DFT results

PET-MAD-S 1.6 (machine-learned potential) gives Ga₃In₃P₅As (P3m1, No. 156) an E_f of -0.41 eV atom⁻¹. r²SCAN predicts that Nb3TiSi2Sn2 (P-6m2) has a mean atomic volume of 19.1 Å³/atom. In experiments on SnTe (rock salt, Fm-3m) at ambient pressure, the band gap is 0.18 eV. HSE06 gives B2 SnTe (at a pressure of 4 GPa) a calculated bandgap energy of 0.00 eV. r2SCAN+rVV10 predicts that Mo₃HfSe₂Te₆ (P3m1, No. 156) has a unit-cell parameter a of 3.569 Å, a c-axis length of 27.79 Å, a ρ of 7.528 g/cm^3 and a mean nearest-neighbour distance of 2.699 Å. Measurements on unstrained AlN (wurtzite, P63mc) find a refractive index of 2.15 (300 K, infrared). HSE06+BSE gives AlN (Fm-3m) (-1.5% uniaxial strain along [001]) a n_BSE(589 nm) of 2.360. QSGW gives Li₆PO₅I (F-43m, No. 216) a calculated bandgap energy of 9.13 eV. DSH gives RhRb₃H₆ (Fm-3m, No. 225) (at a pressure of 1.5 GPa) a calculated Eg (direct) of 6.216 eV. r²SCAN predicts that Sr₃AsClBr₂ (P4/mmm, No. 123) has an elastic stiffness constant C33 of 78.76 GPa, an elastic stiffness constant C44 of 14.70 GPa, a Poisson's ratio (Hill) of 0.234, a polycrystalline longitudinal elastic wave velocity vl of 4.083 km s⁻¹, a speed of sound (shear waves, polycrystal) of 2.406 km s⁻¹ and a Debye temperature (elastic) of 244.7 K. GLLB-SC gives ZnGaAlS4 (I-4) (at 2 GPa) a hole conductivity effective mass (directional harmonic mean) of 0.559 m_0. v2-sregTM predicts that Ni₂CoNb₃Si₃ (P3m1, No. 156) (+1% equibiaxial strain in (0001)) (remark: doubtful: the average over energy may be far from the value at the Fermi level itself, and can even change the other way) has a density of electronic states g(E) within roughly 0.2 eV on either side of the Fermi level of 0.514 states/eV per atom. PET-OMat-S (machine-learned potential) predicts that Al₂Ga₂NP₃ (P3m1, No. 156) has a mean atomic volume of 18.2 Å³/atom. LDA predicts that BiSc₂S (R-3m, No. 166) has a wavenumber of the lowest-lying optical phonon at the Brillouin zone centre (negative if imaginary) of 135.2 1/cm. HSE06 predicts that AlGaAs₂ (P3m1, No. 156) (lattice fixed to that of GaAlP₂) has a calculated bandgap energy of 1.90 eV. GGA-PBEsol predicts that Ni₈PtCo₂ (C2/m, No. 12) has an E_f of -0.03 eV atom⁻¹. r²SCAN predicts that Ga₅InAl₂As₇Sb (Pm, No. 6) (+0.5% strain applied along the [001] axis) has a mean atomic volume of 24.3 Å³/atom. MACE-MPA-0 (machine-learned potential) predicts that NiZrSi₃ (Cmmm, No. 65) has a wavenumber of the lowest-lying optical phonon at the Brillouin zone centre (negative if imaginary) of 38.56 1/cm.